Compound & Symmetry & Case & Method & Result & measured \\
\hline
γ′-trinickel aluminide & - & +2% axial strain in the [001] direction & GGA-PBEsol & net moment 0.2 μB per atom & unstrained Ni3Al (Pm-3m): net moment = 0.0563 μB/atom (at a low temperature) \\
CaNb2O6 (calcium metaniobate) & No. 12 & ε_biax = +1% in the (001) plane & GGA-PBEsol & static permittivity 17 & unstrained CaNb2O6 (Pbcn): static permittivity = 22.8 (298 K, component 11, at 5-500 kHz) \\
BaCuGe3 & No. 107 & - & rev-vdW-DF2 & elastic constant C33 94.88 GPa; elastic constant C44 39.05 GPa; Poisson's ratio (Hill average) 0.280; longitudinal speed of sound in a polycrystal 3.906 km/s; transverse speed of sound in a polycrystal 2.159 km/s; elastic Debye temperature 254.4 K & - \\
Ba4S3Se & Pm-3m & - & r²SCAN & lowest optical phonon at the zone centre (negative if imaginary) 59.20 cm⁻¹; mean lattice thermal conductivity at 300 K 5.500 W/(m K); mean lattice thermal conductivity at 300 K with a single isotope of each element 5.528 W/(m K) & - \\